Computed values

| formula | space group | case | measured | theory | theoretical E_g [eV] |
|---|---|---|---|---|---|
| PtCl3I | C2/m, No. 12 | (001)-plane biaxial strain: +2.4% | - | LDA | 0.2 |
| CeSnO4 | P4/nmm | 2 + 2 superlattice | - | HSE | 2.3 |
| TaNb5Ru2 | I4/mmm, No. 139 | - | - | HSE | 0.0 |
| CsPd2H | Fd-3m, No. 227 | - | - | mBEEF | 1.0 |
| Mg2HgZn2Te5 | R3m, No. 160 | applied [0001]–[11-20] shear of +6.75% | - | WC | 0.5 |
| Al2GaN3 | R3 | - | Al2GaN3 (alloy, P63mc): band gap 4.87 eV (film, optical transmittance and reflectance) | HSE | 4.7 |
| LiSr2AgO4 | P4/mmm | +3% uniaxial strain along [001] | - | HSEsol | 2.4 |
| Sr4O3 | P-43m | - | - | r²SCAN | 0.6 |